Rb2PtP2 (Cmcm) / hybrid DFT (HSE06) / calculated band gap 1.65 eV
MgSc2Se (R-3m) / hybrid DFT (HSE06) / calculated band gap 0.00 eV
BeZn3S4 (R3m) / DFT (r2SCAN) / calculated band gap 3.19 eV
TiMo3S6Te2 (P3m1), under biaxial strain of +1.5% in the (0001) plane / rVV10 / calculated band gap 0.00 eV
ordered CdS0.25Se0.75 (R3m), under biaxial strain of -2% in the (0001) plane / hybrid DFT (HSE06) / calculated band gap 1.49 eV
cristobalite-type PNO (I2_12_12_1) / r2SCAN+D4 / calculated band gap 5.78 eV
WCo3Al2 (P4/mmm), under biaxial strain of -0.75% in the (001) plane / DFT (PBEsol) / calculated band gap 0.00 eV
r-BN (R3m), +1.5% uniaxial strain along [11-20] / DFT (LDA) / calculated band gap 3.88 eV; vs measured: unstrained BN (3-layer polytype, R3m): optical gap 5.95 eV (8 K, micro-photoluminescence)
LaYO2 (R-3m) / DFT (LDA) / calculated band gap 0.00 eV
SrPdO3 (P6_3mc) / TPSSh / calculated band gap 2.69 eV
B4P2AsSb (Amm2) / HSE12 / calculated band gap 1.52 eV
ordered Al0.5Ga0.5Sb (R3m), 1/1 superlattice / PBEsol+SOC (remark: doubtful: the gap is so narrow that the bands may be crossed or inverted) / calculated band gap 0.07 eV